LDA gives CGe2Si (#115) (-1.5% (001) biaxial strain) a N(E) within ~0.2 eV of EF of 0.068 states/eV per atom.

PBEsol predicts that α-zirconium (#194) (+1% (0001) biaxial strain) has an ab-plane electron-phonon resistivity at 300 K of 53.15 μΩ·cm, a phonon resistivity ρph parallel to c at T = 300 K of 45.41 μΩ·cm and an electron mean free path at 300 K of 3.117 nm. When unstrained Zr (hcp, P63/mmc) is measured, the resistivity is 42.1 μΩ cm. When unstrained Zr (α, hcp, P63/mmc) is measured, the resistivity is 41 μΩ cm (298 K).

PBEsol gives VFeSb (F-43m) (at 8 GPa) a unit-cell edge length a of 5.645 Å, a ρ of 8.440 g/cm³, a nearest-neighbor distance averaged over all atoms of 2.444 Å, a minimum first-shell distance around Fe of 2.444 Å, a longest Fe–X distance (X = first-shell neighbor) of 2.444 Å and a relative change in volume ΔV/V0 of -4.004 %. In the lab, VFeSb (F-43m) at ambient pressure shows a = 5.826 Å (polycrystal, 300 K, powder XRD).

PBEsol predicts that tantalum phosphide (#194) (in the unit cell of VP) (remark: doubtful) has a mean Fermi velocity ⟨vF⟩ of 4.328 10⁵ m/s.

PBEsol gives Na2O (Fm-3m) (at 7.5 GPa) a bulk elastic modulus of 80 GPa. As measured, Na2O (Fm-3m) at ambient pressure has a bulk modulus of 55.6 GPa (synchrotron powder X-ray diffraction in a diamond anvil cell).

optB88-vdW predicts that the tin silicide SnSi3 (#42) (+0.5% (001) biaxial strain) has a V/N of 25.3 Å3/atom.

PBEsol gives layered lithium cobalt oxide (-1.5% (0001) biaxial strain) a V/N of 7.7 Å3/atom. Measurements on unstrained LiCoO2 (R-3m) find a volume of 8.06 Å³/atom (diffraction).

AM05 predicts that potassium azide (#166) has a V/N of 21.1 Å3/atom. Measurements on KN3 (I4/mcm) find a volume of 16.62 Å³/atom (diffraction).

MACE-MPA-0 (machine-learned potential) gives the lead tin sulfide Pb2SnS3 (#139) a V/N of 26.5 Å3/atom.

PBEsol predicts that C2SiTi (#115) (-2% (110) biaxial strain) has a direction-averaged hole mass mh (harmonic mean) of 1.143 mₑ, an isotropic shear modulus μ (Hill approximation) of 56.95 GPa, a Hill-averaged Young's modulus of 156.0 GPa, a strain energy per atom of 5.606 meV/atom and a mean in-plane stress σ∥ (positive = tensile) of -3.888 GPa.

PBEsol predicts that half-Heusler AuPbY has a N(E) within ~0.2 eV of EF of 0.081 states/eV per atom, an isotropic shear modulus μ (Hill approximation) of 38.05 GPa, a Hill-averaged Young's modulus of 98.80 GPa, a C11 of 125.6 GPa, a C12 of 59.66 GPa and a C44 of 41.88 GPa.

r2SCAN predicts that the lanthanum cobalt boride LaCo2B2 (#139) has a N(E) within ~0.2 eV of EF of 0.402 states/eV per atom, a Drude ħω_p (rms average over x, y and z) of 3.811 eV, a free-carrier plasma energy in the ab plane of 3.588 eV, an ωp ∥ c of 4.221 eV, a bulk resistivity × MFP, directional mean of 14.78 10⁻¹⁶ Ω m² and a basal-plane ρλ of 16.43 10⁻¹⁶ Ω m².

PET-OMat-S (machine-learned potential) predicts that B3 aluminum arsenide (at p = 2 GPa) has a V/N of 22.9 Å3/atom. In the lab, AlAs (F-43m) at ambient pressure shows a volume of 22.67 Å³/atom (diffraction).

RPBE predicts that C15 ZrMo2 (Fd-3m) has a N(E) within ~0.2 eV of EF of 0.544 states/eV per atom.

GW (G₀W₀@PBE) predicts that zinc-blende indium phosphide (#216) (uniaxial strain ε = +2.4% along [110]) has a calculated bandgap of 1.04 eV. As measured, unstrained InP (F-43m) has a band gap of 1.35 eV (300 K).

PBEsol gives Al2AsSb (#115) (uniaxial strain ε = -2.4% along [001]) a mean transverse normal strain of 0.828 %.

PET-OMAD-S (machine-learned potential) predicts that LiPd2Sn intermetallic (#225) (remark: without LO-TO splitting) has a maximum zone-center phonon frequency (no LO-TO splitting) of 358 1/cm.

PBEsol gives gold (#225) a bulk elastic modulus of 177 GPa. When it is measured, the bulk modulus is 165 GPa (typical value).

PBEsol gives rock-salt niobium carbide (#225) (+1.6% (001) biaxial strain) a ρ of 7.710 g/cm³, a nearest-neighbor distance averaged over all atoms of 2.211 Å, a minimum first-shell distance around Nb of 2.211 Å, a longest Nb–X distance (X = first-shell neighbor) of 2.261 Å and a strain component in the direction normal to (001) of -0.635 %. As measured, unstrained NbC (face-centred cubic, Fm-3m) has a density of 7.85 g/cm³ (theoretical density).

LAK predicts that the yttrium ruthenium silicide YRu2Si2 (#69) has a N(E) within ~0.4 eV of EF of 0.459 states/eV per atom.

r2SCAN gives the tantalum niobium germanide TaNbGe2 (#187) a formation energy per atom of 0.22 eV/atom.

PBEsol gives the zirconium iridium silicide ZrIrSi3 (#107) a C33 of 287.3 GPa, a C44 of 31.18 GPa, an isotropic Poisson ratio (VRH) of 0.397, an isotropic aggregate VP of 5.207 km/s, a polycrystalline transverse sound velocity of 2.153 km/s and an elastic-constant Debye temperature TD of 288.7 K.

PBE0 predicts that zinc telluride (#216) (-0.5% (001) biaxial strain) has a calculated bandgap of 2.91 eV. Experimentally, unstrained ZnTe (F-43m) has a band gap of 2.26 eV (bulk).

PBEsol on HSE06 bands with spin–orbit coupling predicts that AlGaPSb (#25) (uniaxial strain ε = -1.2% along [010]) has a directionally averaged electron mobility at 300 K of 1499 cm² V⁻¹ s⁻¹, an electron mobility along the stress direction at 300 K of 960.9 cm² V⁻¹ s⁻¹, an average μe perpendicular to the stress direction at T = 300 K of 1768 cm² V⁻¹ s⁻¹, a μp at 300 K (isotropic average) of 820.6 cm² V⁻¹ s⁻¹ and a μp (∥ stress, 300 K) of 1259 cm² V⁻¹ s⁻¹.

PBEsol predicts that the indium aluminum phosphide InAlP2 (#115) (+2.4% (100) biaxial strain) has a direction-averaged hole mass mh (harmonic mean) of 0.231 mₑ, an isotropic shear modulus μ (Hill approximation) of 37.95 GPa, a Hill-averaged Young's modulus of 95.50 GPa, a strain energy per atom of 11.96 meV/atom and a mean in-plane stress σ∥ (positive = tensile) of 3.450 GPa.

PBEsol predicts that NbCuRhAl intermetallic (#99) has an elastic-constant Debye temperature TD of 454.9 K.

revTPSS gives tetragonal platinum(II) sulfide (remark: doubtful) a direction-averaged hole mass mh (harmonic mean) of 0.360 mₑ.

PBEsol predicts that rock-salt TaC (Fm-3m) (+2.4% uniaxial strain along [001]) (remark: doubtful) has a phonon resistivity ρph parallel to c at T = 300 K of 23.21 μΩ·cm. In experiments on unstrained TaC (NaCl type, Fm-3m), the resistivity is 30 μΩ cm.

PBEsol predicts that ruthenium dioxide (#136) has a V/N of 10.3 Å3/atom. Experiment gives RuO2 (P42/mnm) a volume of 10.45 Å³/atom (diffraction).

PBEsol predicts that wulfenite (lead molybdate) has a calculated bandgap of 2.53 eV.

PET-OMAD-S (machine-learned potential) gives OSZn2 (#115) a bulk elastic modulus of 101 GPa.

PBE+D3(BJ) gives coloradoite (mercury telluride) a formation energy per atom of -0.20 eV/atom. In experiments on HgTe (F-43m), the formation enthalpy is -33.9 kJ/mol (298 K).